Simulation summary

- triclinic AgGeSiP<sub>3</sub> (P1): HISS (remark: doubtful) calculated VBM–CBM gap 0.64 eV
- Y4As3Te (P63/mmc), Cl substituting for Te, 1 in 6: DFT (LDA) electronic density of states near the Fermi level (within about 0.4 eV) 0.291 states/eV per atom
- Ba4Cu3 (C2/m): DFT-r2SCAN average volume per atom 38.1 Å³ per atom
- Hf2AsP (R3m), (11-20) surface, 10.9 Å film: PET-OMAD-S (machine-learned potential) surface energy γ 1.81 J/m²
- rhombohedral TlAsTe<sub>2</sub> (R3m), Cu<sub>i</sub><sup>0</sup>, 28-atom simulation cell, with respect to the elemental phases: DFT-r2SCAN formation energy 0.56 eV
- tetragonal Rb<sub>4</sub>SSe (P4/mmm), (101) surface, 13.5-Å-thick slab: HISS calculated VBM–CBM gap 2.82 eV
- rhombohedral HfNiSi (R-3m), (10-11) surface, 3.5-Å-thick slab: r2SCAN+rVV10 surface energy γ 2.15 J/m²
- α-Sr<sub>2</sub>VO<sub>4</sub>, Nb<sub>V</sub>, sublattice concentration 1/5: DFT-r2SCAN electronic density of states near the Fermi level (within about 0.4 eV) 0.149 states/eV per atom, spin polarization ratio near the Fermi energy 95.48 %, net magnetic moment of the simulation cell (spin only) 5 μ_B, highest spin magnetic moment among all atomic sites 1.001 μ_B
- monoclinic Cd<sub>3</sub>Zn<sub>3</sub>S<sub>4</sub>Se<sub>2</sub> (C2), (100) surface, 18.1-Å-thick slab: r2SCAN+SOC EA 4.14 eV
- tetragonal Sc<sub>3</sub>Zn<sub>2</sub>In (P4/mmm): DFT-HSE06 electronic density of states near the Fermi level (within about 0.4 eV) 0.491 states/eV per atom
- tetragonal SrCuNiP<sub>2</sub> (I-4m2), (100) surface, 6.0-Å-thick slab: DFT-r2SCAN work function Φ 3.56 eV
- hexagonal Hf<sub>2</sub>Mn<sub>3</sub>Fe (P6<sub>3</sub>/mmc), (10-10) surface, 8.3-Å-thick slab: DFT-r2SCAN (remark: doubtful) work function Φ 3.83 eV
- trigonal Hf<sub>2</sub>TaS<sub>5</sub>Te (P3m1), Ti<sub>Hf</sub> (6-fold site), sublattice concentration 1/8: r2SCAN+D3(BJ) length of lattice vector a 3.561 Å, cell length c 18.18 Å, ⟨d⟩ from the doped site to its 6 NNs 2.453 Å, change in cell volume per atom -1.263 %
- triclinic KSO<sub>4</sub> (P-1): MACE-MPA-0 (machine-learned potential) (remark: doubtful: it relaxed to a cell whose proportions differ from the given one's by over 8%) average volume per atom 16.7 Å³ per atom; vs expt.: volume 14.60 Å³/atom (diffraction)
- wolframite-type ferrous molybdate: DFT-HSE06 magnetic moment 0.67 Bohr magnetons per atom
- monoclinic HgZnS<sub>2</sub> (Cm), (010) surface, 9.8-Å-thick slab: MACE-MPA-0 (machine-learned potential) surface energy γ 0.25 J/m²
- orthorhombic CoPTe (Pca2<sub>1</sub>), (100) surface, 8.7-Å-thick slab: DFT-PBEsol surface energy γ 0.98 J/m²
- rhombohedral RbMg<sub>4</sub>Sb<sub>3</sub> (R-3m), V<sub>Mg</sub><sup>0</sup> (4-fold site), 32-atom simulation cell, with respect to the elemental phases: rSCAN (remark: doubtful: it includes the strain energy of another functional's geometry) formation energy 1.94 eV
- tetragonal Nb<sub>2</sub>Cu (P4/nmm), (001) surface, 9.0-Å-thick slab: vdW-DF-cx (remark: doubtful: it includes the strain energy of another functional's geometry) surface energy γ 3.35 J/m²
- monoclinic Ca<sub>3</sub>MgC<sub>6</sub> (Pm): PET-MAD-S 1.6 (machine-learned potential) (remark: doubtful: the cell and its end members may not have kept one structure) E<sub>mix</sub> (ref. Mg<sub>2</sub>C<sub>3</sub> and Ca<sub>2</sub>C<sub>3</sub>, both Pnnm) 10.16 meV per atom
- monoclinic SrLa<sub>2</sub>Ag<sub>2</sub>Al<sub>7</sub> (C2/m): DFT-PBEsol electronic density of states near the Fermi level (within about 0.4 eV) 0.442 states/eV per atom
- monoclinic Nb<sub>4</sub>W<sub>2</sub>C<sub>5</sub> (C2), N<sub>C</sub> (site 4 of 5), sublattice concentration 1/15: MACE-MPA-0 (machine-learned potential) energy of substitution -0.64 eV
- cubic CsInBr<sub>3</sub> (Fm-3m), (110) surface, 12.1-Å-thick slab: DFT-HSE06 calculated minimum vertical band gap 1.525 eV
- Sr2YRh4Sb3 (P-4m2): HISS (remark: doubtful: the average over energy may be far from the value at the Fermi level itself, and can even change the other way) electronic density of states near the Fermi level (within about 0.4 eV) 0.439 states/eV per atom